Q: What does MACE-MPA-0 (machine-learned potential) give for Cr₇Ga₃ [C2/m]?
A: The arithmetic mean of the Voigt and Reuss shear moduli is 43.53 GPa, the isotropic Young's modulus in the Voigt–Reuss–Hill (VRH) scheme is 117.0 GPa, the ν (Hill average) is 0.344, the polycrystalline longitudinal sound velocity is 5.002 km/s, the polycrystalline shear wave velocity is 2.439 km/s and the Debye temperature (elastic) is 346.9 K.

Task: estimate the HSE result for In₂Al₄As₅Sb [P3m1] (+1% biaxial strain in the (0001) plane, other dimensions held).
Answer: calculated minimum direct band gap 1.071 eV, direction-averaged hole mass m_h (harmonic mean) 0.256 mₑ, strain-induced change in total energy 2.462 meV per atom and mean biaxial stress (tension positive) 1.532 GPa

Q: What does GGA-PBEsol give for Hf₃B₄ [Immm] (at 5 GPa) (remark: doubtful: the average over energy may be far from the value at the Fermi level itself, and can even change the other way)?
A: The electronic density of states near the Fermi level (within about 0.2 eV) is 0.384 states/eV per atom.

Q: What does r²SCAN-L give for HfV₂SiC₄ [P3m1]?
A: The volume per atom is 12.1 Å3/atom.

Q: What does MS0 give for Y4Ag2InGa [R-3m]?
A: The enthalpy of formation is -0.56 eV per atom.

Q: What does LAK give for Cs2NaCrI6 [P-3m1]?
A: The net spin moment is 0.30 μB/atom.

Q: What does GGA-PBEsol give for Mn₂HgS₂Te [Imm2] (remark: not the ground state; without LO-TO splitting)?
A: The maximum zone-center phonon frequency (no LO-TO splitting) is 283 cm^-1.

Task: estimate the MACE-MPA-0 (machine-learned potential) result for NaNdTa₂O₆ [Fm3̄m].
Answer: softest optical mode frequency at q = 0 (negative if unstable) -167.0 cm^-1

Task: estimate the r²SCAN result for Co₃Ir₂Si₅ [C2/m] (-1.6% uniaxial strain along [100]).
Answer: length of lattice vector a 12.84 Å, unit cell dimension b 3.643 Å, unit cell dimension c 5.338 Å, theoretical density 9.816 g cm⁻³, mean nearest-neighbour distance 2.315 Å and d_min(Ir–first shell) 2.363 Å

Task: estimate the r²SCAN result for Y₂Zr₂S₇ [Fd3̄m].
Answer: ν (Hill average) 0.335, polycrystalline longitudinal sound velocity 5.758 km/s, polycrystalline shear wave velocity 2.870 km/s and Debye temperature (elastic) 334.6 K

Task: estimate the LDA result for Pt₅SSe₄Te₅ [P3m1] (+1% biaxial strain in the (0001) plane).
Answer: electronic density of states near the Fermi level (within about 0.4 eV) 0.370 states/eV per atom

Task: estimate the LDA result for Sb₂TeO₆ [Aea2].
Answer: calculated electronic band gap 0.58 eV

Q: What does r²SCAN give for a sheet of NpSeO5 (remark: doubtful)?
A: The mean 2D Young's modulus is 35.98 N/m.

Q: What does r²SCAN+rVV10 give for zinc metastannate (ZnSnO₃) [R32]?
A: The volume per atom is 11.3 Å3/atom.

Task: estimate the PET-OMAD-S (machine-learned potential) result for Pb₄SSe₂Te [C2/m] (+1.5% biaxial strain in the (001) plane, other dimensions held).
Answer: strain-induced change in total energy 4.723 meV per atom and mean biaxial stress (tension positive) 1.644 GPa

Task: estimate the PET-OMat-S (machine-learned potential) result for Zr₅Pt₄Au [P4/mmm].
Answer: volume per atom 18.7 Å3/atom

Task: estimate the PBEsol+SOC result for RuPd3Co2Si3 [Amm2].
Answer: electronic density of states near the Fermi level (within about 0.2 eV) 0.844 states/eV per atom, highest spin moment of any atom 0.828 Bohr magnetons and highest atom-resolved orbital moment m_L in absolute value 0.051 Bohr magnetons

Q: What does CAM-B3LYP give for Fr2TeCl6 [Fm-3m] (+2.4% biaxial strain in the (110) plane, other dimensions held)?
A: The calculated electronic band gap is 6.24 eV.

Task: estimate the HSE result for Ba₂YInAg₂S₂Se₄ [C2/m] (+0.75% uniaxial strain along [100]).
Answer: calculated minimum direct band gap 1.400 eV, direction-averaged hole mass m_h (harmonic mean) 0.475 mₑ, strain-induced change in total energy 0.254 meV per atom and uniaxial stress (+ tensile, − compressive) 0.417 GPa

Q: What does PBEsol+DMFT give for Mn₃Co₂PtNi₂ [Fmm2] (+1.2% biaxial strain in the (001) plane)?
A: The highest long-lived on-site d-electron moment in the paramagnetic (PM) phase is 3.218 Bohr magnetons and the maximum equal-time d-shell moment is 3.456 Bohr magnetons.

Q: What does mBEEF give for In₂Al₂PAs₃ [Cmm2] (-3% biaxial strain in the (001) plane)?
A: The strain-induced change in total energy is 15.84 meV per atom and the mean biaxial stress (tension positive) is -3.353 GPa.

Q: What does r²SCAN give for Fe5Ga [C2/m] (spins ferromagnetic)?
A: The volume per atom is 12.0 Å3/atom.

Q: What does HSE06+D3 give for C₂H₆N₁₀O₂ [P1̄]?
A: The length of lattice vector a is 4.711 Å, the unit cell dimension b is 6.027 Å, the unit cell dimension c is 6.803 Å, the theoretical density is 1.855 g cm⁻³, the mean nearest-neighbour distance is 1.208 Å and the d_min(C–first shell) is 1.330 Å.
As measured, it has a = 4.75, b = 5.893, c = 6.704 Å (single crystal, 153.15 K, single-crystal X-ray diffraction, on the paper's own axes).

Task: estimate the PET-OMat-S (machine-learned potential) result for RuPd₃Ge₂Si₂ [P4mm] (remark: without LO-TO splitting).
Answer: maximum zone-center phonon frequency (no LO-TO splitting) 359 cm^-1

Q: What does GGA-PBEsol give for ErIrSi₃ [I4mm] (+1.6% uniaxial strain along [001])?
A: The net spin moment is 0.50 μB/atom.

Task: estimate the PET-OMat-S (machine-learned potential) result for TaPd [P4/nmm].
Answer: enthalpy of formation -0.38 eV per atom

Task: estimate the GGA-PBEsol result for NiSbO₄ [I4₁md].
Answer: net spin moment 0.16 μB/atom

Q: What does HSE give for rutile vanadium dioxide (spins parallel)?
A: The net spin moment is 0.33 μB/atom.

Q: What does PET-MAD-S 1.6 (machine-learned potential) give for CuGaTeS [Cc] (+1% biaxial strain in the (001) plane)?
A: The volume per atom is 22.8 Å3/atom.

Task: estimate the GFN1-xTB (tight binding) result for PbGe2Si5 [Pmm2] (at 6 GPa).
Answer: volume per atom 23.0 Å3/atom

Q: What does PET-OMat-S (machine-learned potential) give for TiTa2NiSi4 [Pmm2] (remark: without LO-TO splitting)?
A: The maximum zone-center phonon frequency (no LO-TO splitting) is 413 cm^-1.

Task: estimate the MACE-MPA-0 (machine-learned potential) result for ScHfFeGe₂ [C2/m].
Answer: volume per atom 16.8 Å3/atom